CaRhBi in Pnma by rev-vdW-DF2 → density of states N(E) averaged over approximately EF ± 0.4 eV 0.640 states/eV per atom
SrNi2Si2N in I4/mmm, no. 139 by HSE06 → density of states N(E) averaged over approximately EF ± 0.4 eV 0.255 states/eV per atom
TaRh2Ni in P4/mmm, neutral Ni vacancy, 32-atom cell by PBEsol → density of states N(E) averaged over approximately EF ± 0.4 eV 0.705 states/eV per atom
Ca2CuO3 in Immm, Sr substituting for Ca, 1 in 10 by PBEsol → density of states N(E) averaged over approximately EF ± 0.4 eV 0.127 states/eV per atom
AgZnBi in C2/m, no. 12, antimony-for-zinc substitution, site fraction 1/8 by r2SCAN+SOC → density of states N(E) averaged over approximately EF ± 0.4 eV 0.301 states/eV per atom
Ba4Cu3O6Se in Im-3m, neutral O vacancy, 28-atom cell by AM05 → density of states N(E) averaged over approximately EF ± 0.4 eV 0.215 states/eV per atom
AuAgIn4 in P4/mmm, no. 123, neutral gold antisite on the indium site, simulation box of 24 atoms by HSE06 → density of states N(E) averaged over approximately EF ± 0.4 eV 0.321 states/eV per atom
BaPtAuAs2 in Cmme, no. 67, strontium-for-barium substitution, site fraction 1/6 by PBEsol → density of states N(E) averaged over approximately EF ± 0.4 eV 0.287 states/eV per atom
MnFe3 in P4/mmm, no. 123 by PBEsol → density of states N(E) averaged over approximately EF ± 0.4 eV 1.091 states/eV per atom, spin polarisation near the Fermi level 40.27 %, largest atomic spin magnetic moment 2.294 μ_B
MgLaPtGe2 in I-4m2, neutral Ge vacancy, 25-atom cell by HSE06 → density of states N(E) averaged over approximately EF ± 0.4 eV 0.313 states/eV per atom
C54 TiSi2 in Fddd, Ag substituting for Si, 1 in 24 by r2SCAN+SOC → density of states N(E) averaged over approximately EF ± 0.4 eV 0.410 states/eV per atom
ZrTi2N4 in Cmcm, Sb substituting for Ti, 25% Sb by PBEsol → density of states N(E) averaged over approximately EF ± 0.4 eV 0.148 states/eV per atom
Pt5ZnAl2 in Cmmm, neutral Zn vacancy, 32-atom cell by HSE06 → density of states N(E) averaged over approximately EF ± 0.4 eV 0.259 states/eV per atom
W2TiSiC4 in P3m1, no. 156 by r2SCAN+rVV10 (remark: doubtful: the average over energy may be far from the value at the Fermi level itself, and can even change the other way) → density of states N(E) averaged over approximately EF ± 0.4 eV 0.401 states/eV per atom
Fe6AlGe in P-6m2, no. 187 by vdW-DF-cx → density of states N(E) averaged over approximately EF ± 0.4 eV 0.785 states/eV per atom, spin polarisation near the Fermi level -26.62 %, largest atomic spin magnetic moment 2.226 μ_B
K2MgCoH6 in P-3, no. 147 by rev-vdW-DF2 → density of states N(E) averaged over approximately EF ± 0.4 eV 0.284 states/eV per atom
TaNbVN3 in P3m1, C substituting for N (next to 3 Nb and 3 Ta), 8.33% C by LDA (VWN) → density of states N(E) averaged over approximately EF ± 0.4 eV 0.288 states/eV per atom
AgCuGa in P-6m2, no. 187, neutral boron interstitial, simulation box of 36 atoms by HSE12s → density of states N(E) averaged over approximately EF ± 0.4 eV 0.237 states/eV per atom
HfFePd6 in P6_3/mmc, no. 194, platinum-for-palladium substitution (site 2 of 2), site fraction 1/24 by r2SCAN+rVV10 → density of states N(E) averaged over approximately EF ± 0.4 eV 0.453 states/eV per atom, spin polarisation near the Fermi level -21.00 %, M_tot per cell 17.05 μ_B, largest atomic spin magnetic moment 3.666 μ_B
Ca2Ir3NiGe4 in C222, no. 21 by LDA → density of states N(E) averaged over approximately EF ± 0.4 eV 0.558 states/eV per atom
ZrTi2TaGe2 in P4mm, no. 99, neutral tantalum-site vacancy, simulation box of 24 atoms by PBEsol → density of states N(E) averaged over approximately EF ± 0.4 eV 0.797 states/eV per atom
hcp Co in P63/mmc by r²SCAN → density of states N(E) averaged over approximately EF ± 0.4 eV 0.813 states/eV per atom, spin polarisation near the Fermi level -69.76 %, largest atomic spin magnetic moment 1.768 μ_B; vs experimental value: ordered moment 1.71 μB (powder, for Co)
NbVCu4 in C2/m, no. 12 by WC → density of states N(E) averaged over approximately EF ± 0.4 eV 0.714 states/eV per atom
Zr2CrIr2CuAl2 in P-4m2, no. 115, platinum-for-iridium substitution (site 2 of 2), site fraction 1/8 by r²SCAN → density of states N(E) averaged over approximately EF ± 0.4 eV 0.351 states/eV per atom, spin polarisation near the Fermi level 51.68 %, M_tot per cell 13 μ_B, largest atomic spin magnetic moment 3.409 μ_B